Simulation summary

Crystal	Space group	System	Theory	Remark	Result	measured
(110)-oriented LiMnAl2 surface	Fm-3m	-	DFT-r2SCAN	-	electron work function 3.78 eV	-
(10-1)-oriented Pb2ScOsO6 surface	C2/m	-	DFT-r2SCAN	-	surface energy γ 1.00 J/m^2	-
BiAl3Te3	Cm	-	r²SCAN+rVV10	-	calculated bandgap energy 1.24 eV	-
Y2Sc2ZrP3	I-4m2	-	r²SCAN+rVV10	-	mean atomic volume 21.0 Å3/atom	-
anti-K2NiF4-type Ca4As2O	-	-	DFT-r2SCAN	-	formation energy from the elements -1.95 eV atom⁻¹	-
SrSnC	Cmce	-	DFT-r2SCAN	-	density ρ 4.68 g/cm3; signed distance to the hull of all other phases (positive above) 61 meV per atom; E_coh per atom 4.69 eV atom⁻¹; N(E_F) 0.32 per eV per atom	-
FeV(BO3)2	P2/c	-	r²SCAN+U	-	formation energy from the elements -2.42 eV atom⁻¹	-
Mn2Fe3	Cmme	-	DFT-r2SCAN	-	modulus of rigidity 56 GPa; E-modulus 141 GPa	-
FrDy2AlO5	R32	-	DFT-r2SCAN	-	density ρ 7.75 g/cm3; signed distance to the hull of all other phases (positive above) 66 meV per atom	-
Y2MoO5	P-1	-	DFT-r2SCAN	-	calculated smallest valence-to-conduction band separation at the same k-point 1.32 eV	-
MnAl2VSe5	Cm	-	DFT-r2SCAN	-	density ρ 4.42 g/cm3; signed distance to the hull of all other phases (positive above) 45 meV per atom; E_coh per atom 4.06 eV atom⁻¹	-
Au3IrOF4	P1	-	DFT-r2SCAN	-	net magnetization 0.00 μB/atom	-
NiWO4	I41md	-	r²SCAN+U	-	density ρ 7.82 g/cm3	-
ZnAl2S4	R32	-	DFT-r2SCAN	-	electronic contribution to the dielectric constant from r2SCAN 3.83	-
CaYFe4Si4	P4/mmm	-	DFT-PBEsol	-	bulk modulus 133 GPa	-
NiAs-type VTe	P6_3/mmc	transition: Néel	HSE06 fit to orders	-	mean-field Néel temperature T_N from HSE06 energy mapping 995 K; θ_CW (HSE06, fit to magnetic configurations) -814 K; width of the magnon spectrum from mapping HSE06 energies of magnetic orders onto a spin model 177 meV; magnon speed from a fit to HSE06 energies of magnetic configurations 65.1 km s⁻¹	VTe (phase not stated): Curie-Weiss temperature = 0 K
Pb2InGaTe5	I4/mcm	-	the learned potential PET-MAD, at its own relaxed structure and not DFT's	-	equilibrium volume predicted by a machine-learned interatomic potential 33.21 Å3/atom; MLIP formation energy (MLIP-relaxed structures) -0.367 eV atom⁻¹; machine-learned force field energy above the hull of competing phases at MLFF-optimised geometries 121 meV per atom	-
CrNbSe4	P3m1	-	r²SCAN+rVV10	the magnetic order is undecided	net magnetization 0.00 μB/atom	-
BiSi2Se6	P-1	-	r²SCAN+rVV10	-	formation energy from the elements -0.44 eV atom⁻¹	-
cascandite (CaScSi3O8(OH))	-	-	DFT-r2SCAN	-	calculated smallest valence-to-conduction band separation at the same k-point 5.90 eV	-
Mn2ZnC	P6_3/mmc	-	DFT-r2SCAN	-	formation energy from the elements -0.08 eV atom⁻¹	-
Be4SnS4	P-3m1	-	r²SCAN+rVV10	-	calculated bandgap energy 0.00 eV	-
SrMo2O6	P4/m	-	DFT-r2SCAN	-	density ρ 5.36 g/cm3; signed distance to the hull of all other phases (positive above) 99 meV per atom; E_coh per atom 5.80 eV atom⁻¹; N(E_F) 0.17 per eV per atom	-
(211)-oriented HfZn surface	Pm-3m	-	DFT-r2SCAN	-	electron work function 3.89 eV	-
MgAl2SiO6	P2/c	-	DFT-r2SCAN	-	formation energy from the elements -3.17 eV atom⁻¹	-
Na2NiIn2O5	R3m	-	r²SCAN+U	-	modulus of rigidity 57 GPa; E-modulus 146 GPa	-
Ge3Se4	Pm	-	r²SCAN+rVV10	-	mean atomic volume 24.8 Å3/atom	-
CaFe2ScN3	Cm	-	DFT-r2SCAN	-	density ρ 4.52 g/cm3; signed distance to the hull of all other phases (positive above) 178 meV per atom; E_coh per atom 5.10 eV atom⁻¹	-
NiAs2O6	P4_2/mnm	-	r²SCAN+U	-	bulk modulus 222 GPa	-
alpha-GeSe	Pnma	-	DFT-HSE06	-	calculated smallest valence-to-conduction band separation at the same k-point 1.38 eV; calculated electronic band gap E_g with SOC included 1.08 eV	smallest direct gap = 1.21 eV (orthorhombic layered, 300 K, photoreflectance), band gap = 1.2 eV (optical)
Ni9Ge	P4/mmm	-	DFT-r2SCAN	-	mean atomic volume 10.7 Å3/atom	-
Y2ThFeC3	P4/mmm	(110) surface	DFT-r2SCAN	-	surface energy γ 1.03 J/m^2	-